Relaxed structures from a DFT study of Pb on Li's site in LiTaO3 (R3c)

They can include metastable forms and reference structures, such as a clean host or a free molecule. Learned potentials proposed many of the starting structures, and made any amorphous part.

A periodic cell (Li15O48PbTa16, charge +3), relaxed in r2SCAN with forces of up to 0.16 eV/Å left:
80
Lattice="5.1374 -8.8982 0 -5.1374 -8.8982 0 -5.1374 -2.9661 -9.201" pbc="T T T"
Li -7.645 -16.286 -9.153
Li -2.619 -16.279 -9.156
Li -5.137 -11.927 -9.159
Ta -7.55 -10.307 -8.463
Ta -2.712 -10.281 -8.462
Ta -5.152 -6.109 -8.465
Ta -5.137 -14.83 -8.437
O -4.186 -19.532 -7.599
O -1.54 -11.657 -7.596
O -4.544 -4.399 -7.604
O -4.117 -16.155 -7.505
O -6.793 -15.046 -7.507
O -1.647 -15.045 -7.497
O -4.493 -13.28 -7.513
O -6.693 -11.7 -7.497
O -4.264 -10.549 -7.478
O -7.003 -8.825 -7.48
O -1.924 -8.842 -7.504
O -4.136 -7.314 -7.476
Li -5.122 -17.803 -6.932
Li -7.724 -13.352 -6.94
Li -2.564 -13.333 -6.93
Li -5.135 -8.895 -6.706
Ta -2.579 -16.308 -6.142
Ta -5.136 -11.88 -6.143
Ta 0.002 -11.866 -6.112
Ta -2.556 -7.409 -6.142
O -3.569 -17.658 -5.222
O -3.237 -14.778 -5.199
O -6.125 -13.211 -5.193
O -1.005 -13.199 -5.241
O -3.471 -12.059 -5.22
O -5.767 -10.34 -5.19
O -0.647 -10.323 -5.242
O -3.566 -8.725 -5.186
O -6.071 -7.624 -5.183
O -0.905 -7.6 -5.193
O -3.227 -5.871 -5.224
O -3.477 -3.169 -5.238
Li -5.134 -14.828 -4.611
Li -7.682 -10.377 -4.606
Li -2.578 -10.366 -4.601
Li -5.142 -5.949 -4.602
Ta -2.593 -13.382 -3.906
Ta -5.137 -8.898 -3.857
Ta -0.019 -8.863 -3.906
Ta -2.526 -4.45 -3.904
O -1.629 -18.008 -2.864
O -1.549 -14.639 -2.927
O -4.226 -13.537 -2.906
O 0.925 -13.516 -2.936
O -1.892 -11.831 -2.942
O -4.134 -10.203 -2.862
O 0.974 -10.237 -2.933
O -1.627 -9.127 -2.926
O -4.502 -7.375 -2.867
O 0.669 -7.366 -2.908
O -1.575 -5.787 -2.903
O -1.949 -2.917 -2.932
Li -2.506 -16.299 -2.28
Li -0.001 -11.86 -2.255
Li -2.583 -7.469 -2.283
Li -0.037 -2.924 -2.28
Ta 0.073 -14.707 -1.644
Ta -2.497 -10.508 -1.644
Ta 2.428 -10.385 -1.644
Ta 0.002 -5.939 -1.648
O -1.05 -16.099 -0.679
O -3.142 -8.834 -0.678
O -0.939 -1.76 -0.675
O -0.643 -13.277 -0.615
O -3.573 -11.687 -0.588
O 1.552 -11.715 -0.611
O -0.905 -10.597 -0.61
O 1.951 -8.853 -0.594
O -0.975 -7.272 -0.617
O -3.502 -6.149 -0.587
O 1.645 -6.104 -0.611
O -0.665 -4.42 -0.615
Pb -5.138 -8.896 -0.057

A periodic cell (Li15O48PbTa16, charge +1), relaxed in r2SCAN with forces of up to 0.37 eV/Å left:
80
Lattice="5.1374 -8.8982 0 -5.1374 -8.8982 0 -5.1374 -2.9661 -9.201" pbc="T T T"
Li -2.598 -16.302 -9.145
Li -5.13 -11.896 -9.139
Li -2.54 -7.396 -9.14
Ta -5.14 -14.83 -8.419
Ta -7.59 -10.341 -8.447
Ta -2.67 -10.301 -8.444
Ta -5.161 -6.057 -8.446
O -4.145 -19.513 -7.538
O -4.133 -16.168 -7.48
O -1.654 -15.05 -7.456
O -6.801 -15.029 -7.482
O -4.475 -13.288 -7.486
O -6.687 -11.705 -7.456
O -1.575 -11.628 -7.535
O -4.268 -10.554 -7.468
O -7.003 -8.82 -7.475
O -1.927 -8.835 -7.463
O -4.138 -7.318 -7.468
O -4.55 -4.449 -7.538
Li -2.541 -13.319 -6.894
Li 0.009 -8.933 -6.894
Li -2.606 -4.44 -6.89
Li -5.137 -8.899 -6.763
Ta 0.001 -11.871 -6.179
Ta -2.571 -16.317 -6.139
Ta -5.138 -11.87 -6.136
Ta -2.567 -7.42 -6.137
O -1.035 -13.173 -5.263
O -0.612 -10.311 -5.268
O -3.485 -3.208 -5.261
O -3.544 -17.669 -5.199
O -3.236 -14.781 -5.191
O -6.123 -13.213 -5.186
O -3.478 -12.031 -5.195
O -5.775 -10.341 -5.157
O -3.568 -8.731 -5.155
O -0.908 -7.598 -5.189
O -3.246 -5.892 -5.2
O -6.072 -7.623 -5.15
Li -0.045 -14.801 -4.585
Li -2.516 -10.357 -4.588
Li 0.003 -5.934 -4.565
Li -2.57 -1.536 -4.588
Ta -2.59 -13.348 -3.9
Ta 0.006 -8.883 -3.902
Ta -2.56 -4.465 -3.9
Ta -5.14 -8.9 -3.841
O -1.527 -14.631 -2.979
O -1.635 -9.153 -2.983
O -1.969 -2.902 -2.982
O -4.215 -13.525 -2.903
O 0.913 -13.501 -2.925
O -1.871 -11.828 -2.931
O 0.965 -10.253 -2.923
O 0.668 -7.376 -2.911
O -1.59 -5.785 -2.901
O -1.621 -18.009 -2.814
O -4.143 -10.195 -2.812
O -4.511 -7.385 -2.819
Li -2.522 -16.273 -2.255
Li -2.559 -7.474 -2.265
Li -0.06 -2.949 -2.253
Li 0.001 -11.861 -2.225
Ta 0.02 -14.696 -1.607
Ta -2.464 -10.47 -1.608
Ta 2.444 -10.438 -1.605
Ta -0.001 -5.936 -1.592
O -1.21 -15.846 -0.658
O -2.835 -8.82 -0.662
O -0.663 -13.226 -0.607
O 1.508 -11.76 -0.608
O -3.571 -11.658 -0.57
O -0.85 -10.605 -0.601
O 1.97 -8.87 -0.577
O -0.915 -7.24 -0.556
O -3.531 -6.161 -0.57
O 1.593 -6.076 -0.559
O -0.668 -4.47 -0.572
O -1.091 -2.016 -0.645
Pb -5.132 -8.905 -0.381

A periodic cell (Li15O48PbTa16, charge +2, atomic moments summing to 0.9 μB), relaxed in r2SCAN with forces of up to 0.57 eV/Å left:
80
Lattice="5.1374 -8.8982 0 -5.1374 -8.8982 0 -5.1374 -2.9661 -9.201" pbc="T T T"
Li -7.66 -16.291 -9.15
Li -2.607 -16.288 -9.154
Li -5.135 -11.91 -9.154
Ta -7.568 -10.321 -8.459
Ta -2.694 -10.289 -8.457
Ta -5.156 -6.085 -8.461
Ta -5.137 -14.83 -8.434
O -4.166 -19.528 -7.581
O -1.552 -11.639 -7.578
O -4.552 -4.42 -7.586
O -4.123 -16.162 -7.5
O -6.796 -15.039 -7.5
O -1.65 -15.049 -7.481
O -4.484 -13.283 -7.506
O -6.688 -11.701 -7.482
O -4.268 -10.551 -7.475
O -7.001 -8.821 -7.48
O -1.925 -8.839 -7.486
O -4.135 -7.317 -7.474
Li -5.119 -17.818 -6.932
Li -2.552 -13.321 -6.931
Li -2.598 -4.448 -6.938
Li -5.135 -8.896 -6.723
Ta 0.002 -11.869 -6.152
Ta -2.572 -16.31 -6.142
Ta -5.139 -11.873 -6.142
Ta -2.561 -7.417 -6.141
O -1.021 -13.186 -5.261
O -0.628 -10.316 -5.263
O -3.48 -3.19 -5.259
O -3.554 -17.663 -5.219
O -3.238 -14.778 -5.2
O -6.123 -13.214 -5.196
O -3.474 -12.043 -5.215
O -5.771 -10.339 -5.175
O -3.568 -8.729 -5.172
O -6.07 -7.623 -5.168
O -0.904 -7.597 -5.196
O -3.238 -5.883 -5.219
Li -5.134 -14.829 -4.597
Li -0.02 -14.822 -4.606
Li -7.696 -10.402 -4.609
Li -2.548 -10.364 -4.604
Ta -2.589 -13.362 -3.909
Ta -0.005 -8.874 -3.91
Ta -2.543 -4.456 -3.91
Ta -5.138 -8.898 -3.845
O -1.537 -14.632 -2.96
O -1.627 -9.14 -2.959
O -1.96 -2.911 -2.965
O -4.218 -13.531 -2.91
O 0.918 -13.508 -2.941
O -1.88 -11.828 -2.947
O 0.971 -10.247 -2.938
O 0.67 -7.372 -2.913
O -1.581 -5.784 -2.908
O -1.623 -18.005 -2.836
O -4.141 -10.198 -2.834
O -4.505 -7.383 -2.839
Li -2.514 -16.278 -2.27
Li 0 -11.859 -2.262
Li -2.562 -7.471 -2.273
Li -0.052 -2.939 -2.271
Ta 0.052 -14.697 -1.635
Ta -2.478 -10.495 -1.636
Ta 2.432 -10.411 -1.635
Ta 0.001 -5.937 -1.626
O -1.139 -15.958 -0.674
O -2.973 -8.83 -0.674
O -1.02 -1.904 -0.669
O -0.653 -13.251 -0.617
O -3.567 -11.674 -0.582
O 1.532 -11.738 -0.615
O -0.877 -10.601 -0.611
O 1.96 -8.865 -0.586
O -0.95 -7.255 -0.597
O -3.517 -6.152 -0.581
O 1.618 -6.093 -0.591
O -0.663 -4.446 -0.597
Pb -5.136 -8.9 -0.257

A periodic cell (Li37O114PbTa38, charge +3), relaxed in r2SCAN:
190
Lattice="7.706 10.3812 4.6005 12.8434 -1.483 -4.6005 -5.1374 11.8642 -4.6005" pbc="T T T"
O 8.31 8.95 -7.612
O 6.166 10.58 -7.612
O 8.65 11.622 -7.612
Li 5.136 8.909 -6.895
Li 10.269 8.891 -6.898
Li 7.718 13.347 -6.895
Ta 10.312 5.933 -6.15
Ta 2.553 10.354 -6.15
Ta 7.709 10.383 -6.108
Ta 10.262 14.863 -6.15
O 12.196 3.037 -5.228
O 9.282 4.616 -5.207
O 6.794 5.721 -5.225
O 11.94 5.739 -5.204
O 4.501 7.465 -5.224
O 9.625 7.475 -5.242
O 1.571 9.041 -5.204
O 6.714 9.048 -5.241
O 11.842 9.064 -5.222
O -0.898 10.172 -5.228
O 4.231 10.179 -5.242
O 9.364 10.19 -5.242
O 1.926 11.904 -5.207
O 7.05 11.914 -5.243
O 12.203 11.922 -5.224
O 4.131 13.507 -5.222
O 9.271 13.498 -5.241
O 6.786 14.623 -5.224
O 11.917 14.633 -5.206
O 9.616 16.371 -5.205
O 11.829 17.943 -5.227
Li 10.287 2.999 -4.574
Li 2.573 7.406 -4.558
Li 7.711 7.406 -4.551
Li 12.855 7.423 -4.558
Li 0.026 11.842 -4.573
Li 5.13 11.868 -4.55
Li 10.286 11.873 -4.55
Li 7.699 16.32 -4.557
Li 12.814 16.308 -4.574
Ta 10.121 0.09 -3.891
Ta 7.729 4.453 -3.878
Ta 12.853 4.45 -3.858
Ta -0.003 8.894 -3.858
Ta 5.121 8.899 -3.869
Ta 10.286 8.884 -3.87
Ta 2.562 13.329 -3.882
Ta -2.413 13.44 -3.89
Ta 7.717 13.365 -3.869
Ta 12.834 13.367 -3.881
Ta 15.416 17.619 -3.891
Ta 10.274 17.805 -3.858
O 8.576 -0.167 -2.898
O 5.776 1.537 -2.928
O 10.923 1.531 -2.929
O 3.565 3.125 -2.921
O 8.709 3.121 -2.922
O 13.865 3.116 -2.927
O 11.2 4.235 -2.919
O 6.055 4.251 -2.925
O 3.218 5.989 -2.932
O 8.354 5.98 -2.918
O 13.493 5.979 -2.917
O 1.001 7.576 -2.916
O 6.147 7.589 -2.927
O 11.281 7.57 -2.925
O -1.664 8.686 -2.927
O 3.485 8.697 -2.925
O 8.63 8.692 -2.929
O 13.76 8.693 -2.931
O 0.637 10.434 -2.92
O 5.783 10.432 -2.93
O 10.909 10.429 -2.928
O 16.066 10.425 -2.922
O -1.565 12.027 -2.928
O 3.572 12.027 -2.917
O 8.713 12.027 -2.929
O 13.846 12.019 -2.925
O 0.919 13.149 -2.924
O 6.069 13.134 -2.928
O 11.2 13.144 -2.918
O 16.337 13.134 -2.926
O -1.862 14.909 -2.898
O 3.223 14.882 -2.926
O 8.359 14.886 -2.926
O 13.497 14.882 -2.923
O 16.413 16.412 -2.897
O 1.013 16.481 -2.927
O 6.148 16.47 -2.931
O 11.287 16.482 -2.918
O 3.494 17.602 -2.921
O 8.631 17.596 -2.917
O 13.768 17.594 -2.928
O 10.924 19.35 -2.928
Li 10.281 5.932 -2.281
Li 15.371 5.909 -2.27
Li 0.002 5.983 -2.27
Li 5.141 5.959 -2.269
Li 2.568 10.38 -2.281
Li 7.708 10.383 -2.274
Li 12.823 10.373 -2.269
Li 5.16 14.817 -2.269
Li 10.276 14.835 -2.281
Li 7.751 19.256 -2.27
Li 7.671 1.511 -2.227
Li 0.044 14.849 -2.227
Li 15.411 14.792 -2.201
Ta 0.068 3.103 -1.675
Ta 17.834 7.406 -1.675
Ta 5.225 20.641 -1.674
Ta 10.282 2.946 -1.582
Ta 5.164 3.007 -1.617
Ta 2.565 7.417 -1.571
Ta 7.709 7.418 -1.578
Ta 12.849 7.412 -1.571
Ta -0.018 11.873 -1.582
Ta 5.141 11.865 -1.578
Ta 10.277 11.866 -1.579
Ta 15.368 11.868 -1.618
Ta 2.593 16.274 -1.617
Ta 7.712 16.32 -1.571
Ta 12.861 16.329 -1.583
O 1.996 0.063 -0.691
O 19.504 10.597 -0.692
O 1.627 20.492 -0.692
O 4.151 1.631 -0.635
O 1.632 2.751 -0.606
O 6.781 2.754 -0.629
O 4.482 4.494 -0.621
O 9.614 4.489 -0.627
O 1.56 6.095 -0.622
O 6.694 6.098 -0.627
O 11.836 6.086 -0.634
O 4.213 7.205 -0.626
O 9.356 7.21 -0.619
O 14.498 7.203 -0.623
O 7.068 8.949 -0.616
O 12.21 8.946 -0.626
O 17.357 8.938 -0.607
O 1.923 8.959 -0.635
O 4.137 10.544 -0.618
O 9.273 10.546 -0.614
O 14.424 10.535 -0.62
O 11.928 11.648 -0.628
O 1.652 11.681 -0.626
O 6.786 11.657 -0.615
O 17.068 11.679 -0.636
O 4.505 13.406 -0.628
O 9.635 13.398 -0.62
O 14.782 13.396 -0.629
O 1.565 15.002 -0.629
O 6.705 15.001 -0.624
O 11.861 14.98 -0.625
O 4.221 16.124 -0.622
O 9.367 16.107 -0.634
O 1.908 17.841 -0.637
O 7.069 17.855 -0.624
O 4.137 19.463 -0.606
Li 7.681 4.448 0.014
Li 2.563 4.492 0.039
Li 5.14 8.891 -0.027
Li 10.285 8.904 -0.027
Li 15.383 8.873 0.039
Li 12.863 13.325 0.013
Li 2.583 13.374 0.012
Li 7.702 13.354 -0.027
Li 5.18 17.784 0.038
Ta 5.129 5.925 0.716
Ta 10.257 5.873 0.678
Ta 2.528 10.431 0.678
Ta 7.709 10.384 0.709
Ta 12.859 10.378 0.716
Ta 5.136 14.846 0.717
Ta 10.34 14.845 0.677
O 3.483 5.725 1.686
O 10.957 7.434 1.656
O 5.757 7.472 1.663
O 3.529 9.046 1.657
O 8.707 9.073 1.712
O 13.856 9.054 1.686
O 6.074 10.175 1.712
O 11.207 10.151 1.664
O 8.345 11.904 1.711
O 6.162 13.53 1.664
O 8.64 14.673 1.657
O 5.786 16.373 1.685
Li 7.671 7.43 2.286
Li 10.284 11.827 2.285
Li 5.17 11.891 2.286
Pb 7.708 10.383 4.538

A periodic cell (Li37O114PbTa38, charge +1), relaxed in r2SCAN:
190
Lattice="7.706 10.3812 4.6005 12.8434 -1.483 -4.6005 -5.1374 11.8642 -4.6005" pbc="T T T"
O 8.301 8.903 -7.539
O 6.128 10.607 -7.539
O 8.69 11.636 -7.539
Li 5.143 8.912 -6.887
Li 10.259 8.895 -6.885
Li 7.714 13.335 -6.887
Ta 10.296 5.929 -6.162
Ta 2.557 10.363 -6.162
Ta 7.707 10.38 -6.174
Ta 10.266 14.848 -6.161
O 12.198 3.117 -5.253
O -0.831 10.125 -5.252
O 11.752 17.903 -5.251
O 9.286 4.607 -5.207
O 6.789 5.734 -5.219
O 11.935 5.762 -5.209
O 4.491 7.455 -5.209
O 9.623 7.465 -5.232
O 1.591 9.03 -5.207
O 6.698 9.066 -5.235
O 11.849 9.06 -5.207
O 4.222 10.181 -5.231
O 9.351 10.166 -5.236
O 1.917 11.902 -5.209
O 7.073 11.914 -5.237
O 12.191 11.911 -5.22
O 4.142 13.5 -5.218
O 9.276 13.499 -5.229
O 6.78 14.63 -5.209
O 11.918 14.636 -5.209
O 9.594 16.354 -5.209
Li 10.294 2.979 -4.569
Li 2.577 7.399 -4.554
Li 7.703 7.423 -4.562
Li 12.853 7.428 -4.555
Li 0.003 11.841 -4.569
Li 5.147 11.862 -4.562
Li 10.27 11.855 -4.562
Li 7.689 16.313 -4.554
Li 12.823 16.32 -4.571
Ta 10.18 0.066 -3.856
Ta 7.718 4.455 -3.882
Ta 12.849 4.465 -3.861
Ta 0.01 8.884 -3.861
Ta 5.133 8.902 -3.877
Ta 10.272 8.892 -3.877
Ta 2.567 13.332 -3.882
Ta 7.712 13.348 -3.876
Ta -2.464 13.393 -3.857
Ta 12.83 13.355 -3.881
Ta 15.4 17.682 -3.856
Ta 10.256 17.793 -3.861
O 8.566 -0.176 -2.907
O 5.777 1.538 -2.929
O 10.913 1.549 -2.895
O 3.562 3.119 -2.905
O 8.705 3.135 -2.91
O 13.851 3.122 -2.926
O 11.203 4.248 -2.908
O 6.059 4.267 -2.932
O 3.219 5.982 -2.928
O 8.356 5.987 -2.919
O 13.496 5.998 -2.923
O 1.014 7.56 -2.921
O 6.147 7.589 -2.919
O 11.271 7.573 -2.921
O -1.654 8.69 -2.928
O 3.491 8.698 -2.922
O 8.625 8.695 -2.917
O 13.759 8.696 -2.928
O 0.645 10.42 -2.908
O 5.785 10.429 -2.918
O 10.903 10.428 -2.921
O 16.066 10.426 -2.908
O -1.547 12.021 -2.893
O 3.574 12.016 -2.917
O 8.706 12.021 -2.916
O 13.824 12.013 -2.931
O 0.931 13.14 -2.911
O 6.067 13.128 -2.92
O 11.186 13.143 -2.918
O 16.329 13.134 -2.928
O -1.869 14.916 -2.909
O 3.234 14.866 -2.933
O 8.355 14.874 -2.923
O 13.481 14.871 -2.912
O 16.419 16.406 -2.907
O 1.011 16.474 -2.926
O 6.139 16.468 -2.927
O 11.268 16.477 -2.906
O 3.488 17.601 -2.908
O 8.607 17.589 -2.922
O 13.752 17.575 -2.893
O 10.92 19.334 -2.928
Li 10.275 5.935 -2.266
Li 15.367 5.907 -2.262
Li 0.001 5.983 -2.263
Li 5.14 5.952 -2.272
Li 2.571 10.377 -2.266
Li 7.705 10.38 -2.266
Li 12.823 10.372 -2.272
Li 5.154 14.816 -2.273
Li 10.269 14.828 -2.266
Li 7.749 19.252 -2.262
Li 7.686 1.502 -2.246
Li 0.026 14.836 -2.246
Li 15.404 14.802 -2.247
Ta 5.173 2.993 -1.594
Ta 10.276 2.962 -1.568
Ta 0.015 3.107 -1.637
Ta 2.572 7.421 -1.573
Ta 7.71 7.409 -1.574
Ta 12.836 7.413 -1.573
Ta 17.851 7.356 -1.635
Ta -0.003 11.864 -1.569
Ta 5.132 11.863 -1.574
Ta 10.277 11.868 -1.574
Ta 15.37 11.88 -1.595
Ta 2.576 16.267 -1.595
Ta 7.711 16.306 -1.572
Ta 12.845 16.314 -1.568
Ta 5.252 20.679 -1.636
O 2.303 0.078 -0.678
O 19.333 10.854 -0.676
O 1.482 20.217 -0.673
O 4.226 1.714 -0.552
O 1.596 2.727 -0.594
O 6.816 2.768 -0.634
O 4.484 4.515 -0.642
O 9.614 4.505 -0.618
O 1.578 6.102 -0.608
O 6.705 6.089 -0.625
O 11.831 6.085 -0.632
O 4.222 7.207 -0.64
O 9.353 7.218 -0.607
O 14.477 7.213 -0.609
O 7.069 8.945 -0.602
O 17.39 8.918 -0.595
O 1.924 8.959 -0.634
O 12.2 8.951 -0.641
O 4.144 10.537 -0.605
O 9.27 10.547 -0.599
O 14.4 10.524 -0.641
O 1.663 11.67 -0.617
O 6.781 11.652 -0.601
O 11.925 11.661 -0.627
O 16.955 11.699 -0.555
O 4.49 13.396 -0.627
O 9.624 13.39 -0.606
O 14.747 13.417 -0.634
O 1.559 14.962 -0.632
O 6.7 14.987 -0.639
O 11.844 14.971 -0.615
O 4.237 16.107 -0.642
O 9.366 16.102 -0.633
O 1.944 17.736 -0.558
O 7.066 17.83 -0.61
O 4.133 19.502 -0.593
Li 7.699 4.45 0.037
Li 2.561 4.457 0.037
Li 5.136 8.879 0.008
Li 10.292 8.905 0.008
Li 15.408 8.886 0.037
Li 12.847 13.339 0.037
Li 2.574 13.352 0.037
Li 7.691 13.357 0.008
Li 5.149 17.798 0.037
Ta 5.12 5.911 0.705
Ta 10.258 5.894 0.706
Ta 2.543 10.413 0.706
Ta 7.705 10.38 0.71
Ta 12.869 10.377 0.704
Ta 10.315 14.835 0.707
Ta 5.127 14.855 0.704
O 5.741 7.475 1.613
O 11.205 10.133 1.611
O 6.171 13.537 1.613
O 3.481 5.731 1.683
O 10.969 7.436 1.658
O 3.522 9.029 1.66
O 13.846 9.049 1.684
O 8.709 9.089 1.749
O 6.084 10.159 1.749
O 8.324 11.897 1.747
O 8.626 14.682 1.659
O 5.79 16.367 1.682
Li 7.654 7.413 2.321
Li 10.295 11.818 2.315
Li 5.165 11.906 2.322
Pb 7.708 10.38 4.207

A periodic cell (Li37O114PbTa38, charge +2, atomic moments summing to 0.9 μB), relaxed in r2SCAN:
190
Lattice="7.706 10.3812 4.6005 12.8434 -1.483 -4.6005 -5.1374 11.8642 -4.6005" pbc="T T T"
O 8.304 8.924 -7.588
O 6.147 10.592 -7.587
O 8.67 11.627 -7.588
Li 5.141 8.91 -6.907
Li 10.261 8.893 -6.909
Li 7.716 13.336 -6.907
Ta 10.303 5.926 -6.162
Ta 2.553 10.358 -6.162
Ta 7.707 10.379 -6.16
Ta 10.266 14.854 -6.161
O 9.355 10.174 -5.251
O 7.064 11.912 -5.251
O 12.195 3.075 -5.248
O 9.284 4.61 -5.211
O 6.789 5.726 -5.227
O 11.936 5.747 -5.213
O 4.496 7.458 -5.222
O 9.623 7.467 -5.242
O 1.58 9.035 -5.212
O 6.705 9.057 -5.249
O 11.846 9.061 -5.22
O -0.864 10.149 -5.247
O 4.226 10.18 -5.242
O 1.922 11.902 -5.213
O 12.198 11.914 -5.228
O 4.135 13.503 -5.226
O 9.274 13.496 -5.241
O 6.781 14.624 -5.222
O 11.917 14.631 -5.212
O 9.606 16.361 -5.214
O 11.792 17.919 -5.246
Li 10.28 2.986 -4.571
Li 2.575 7.403 -4.564
Li 7.705 7.414 -4.566
Li 12.852 7.423 -4.564
Li 0.018 11.848 -4.571
Li 5.14 11.863 -4.566
Li 10.276 11.86 -4.566
Li 7.695 16.312 -4.564
Li 12.824 16.303 -4.571
Ta 10.152 0.073 -3.873
Ta 7.72 4.453 -3.886
Ta 12.851 4.457 -3.865
Ta 0.003 8.885 -3.866
Ta 5.13 8.9 -3.881
Ta 10.275 8.888 -3.882
Ta 2.566 13.33 -3.886
Ta -2.443 13.415 -3.873
Ta 7.713 13.35 -3.881
Ta 12.831 13.355 -3.886
Ta 15.41 17.652 -3.873
Ta 10.263 17.797 -3.865
O 8.568 -0.175 -2.911
O 5.776 1.536 -2.934
O 10.915 1.539 -2.917
O 3.563 3.121 -2.919
O 8.708 3.125 -2.923
O 13.856 3.117 -2.931
O 11.201 4.24 -2.919
O 6.056 4.255 -2.934
O 3.218 5.983 -2.936
O 8.351 5.982 -2.924
O 13.493 5.988 -2.928
O 1.009 7.567 -2.926
O 6.147 7.589 -2.928
O 11.275 7.574 -2.929
O -1.659 8.687 -2.933
O 3.491 8.694 -2.931
O 8.626 8.692 -2.928
O 13.76 8.694 -2.935
O 0.642 10.425 -2.919
O 5.784 10.429 -2.929
O 10.904 10.427 -2.931
O 16.066 10.424 -2.921
O -1.555 12.024 -2.915
O 3.574 12.022 -2.922
O 8.709 12.022 -2.927
O 13.836 12.015 -2.932
O 0.922 13.142 -2.925
O 6.068 13.128 -2.93
O 11.193 13.139 -2.923
O 16.332 13.133 -2.933
O -1.865 14.913 -2.912
O 3.226 14.873 -2.935
O 8.353 14.876 -2.932
O 13.489 14.876 -2.925
O 16.417 16.404 -2.909
O 1.01 16.475 -2.931
O 6.141 16.467 -2.934
O 11.276 16.477 -2.917
O 3.49 17.6 -2.921
O 8.618 17.588 -2.927
O 13.76 17.58 -2.916
O 10.922 19.339 -2.933
Li 5.141 5.949 -2.277
Li 10.275 5.933 -2.28
Li 15.369 5.906 -2.273
Li 0.001 5.98 -2.273
Li 2.571 10.377 -2.28
Li 7.706 10.379 -2.273
Li 12.825 10.373 -2.277
Li 5.152 14.816 -2.277
Li 10.272 14.827 -2.28
Li 7.748 19.253 -2.273
Li 7.678 1.504 -2.244
Li 0.034 14.841 -2.244
Li 15.406 14.793 -2.244
Ta 0.05 3.109 -1.662
Ta 17.832 7.383 -1.662
Ta 5.238 20.647 -1.661
Ta 5.167 2.994 -1.609
Ta 10.279 2.955 -1.581
Ta 2.57 7.418 -1.579
Ta 7.707 7.412 -1.581
Ta 12.84 7.412 -1.579
Ta -0.008 11.864 -1.581
Ta 5.137 11.863 -1.581
Ta 10.276 11.863 -1.581
Ta 15.373 11.872 -1.609
Ta 2.582 16.271 -1.61
Ta 7.71 16.309 -1.579
Ta 12.85 16.319 -1.581
O 2.163 0.066 -0.69
O 19.412 10.736 -0.69
O 1.547 20.34 -0.69
O 4.181 1.668 -0.605
O 1.617 2.744 -0.607
O 6.795 2.76 -0.633
O 4.483 4.502 -0.639
O 9.613 4.496 -0.629
O 1.568 6.097 -0.622
O 6.699 6.091 -0.632
O 11.834 6.082 -0.64
O 4.216 7.203 -0.638
O 9.355 7.212 -0.619
O 14.487 7.205 -0.623
O 7.069 8.946 -0.61
O 12.205 8.947 -0.639
O 17.366 8.925 -0.607
O 1.922 8.958 -0.642
O 4.14 10.538 -0.618
O 9.271 10.545 -0.608
O 14.412 10.527 -0.637
O 1.658 11.674 -0.628
O 6.783 11.652 -0.609
O 11.926 11.652 -0.633
O 17.015 11.683 -0.606
O 4.497 13.4 -0.634
O 9.629 13.393 -0.62
O 14.764 13.402 -0.634
O 1.564 14.981 -0.632
O 6.701 14.993 -0.637
O 11.852 14.973 -0.627
O 4.228 16.114 -0.638
O 9.367 16.104 -0.641
O 1.926 17.791 -0.607
O 7.068 17.84 -0.624
O 4.139 19.473 -0.605
Li 7.691 4.448 0.023
Li 2.564 4.469 0.034
Li 5.136 8.885 -0.009
Li 10.287 8.899 -0.009
Li 15.397 8.881 0.034
Li 12.852 13.331 0.023
Li 2.579 13.359 0.023
Li 7.699 13.353 -0.009
Li 5.16 17.788 0.034
Ta 5.125 5.916 0.704
Ta 10.256 5.88 0.685
Ta 2.534 10.421 0.685
Ta 7.706 10.38 0.707
Ta 12.863 10.376 0.704
Ta 5.131 14.848 0.704
Ta 10.328 14.838 0.684
O 10.965 7.433 1.644
O 5.745 7.472 1.634
O 3.523 9.033 1.646
O 11.206 10.137 1.635
O 6.167 13.534 1.636
O 8.631 14.677 1.645
O 3.482 5.727 1.679
O 13.848 9.049 1.68
O 8.704 9.08 1.734
O 6.08 10.168 1.732
O 8.335 11.896 1.731
O 5.789 16.367 1.678
Li 7.654 7.419 2.306
Li 10.296 11.816 2.305
Li 5.17 11.905 2.308
Pb 7.707 10.38 4.333
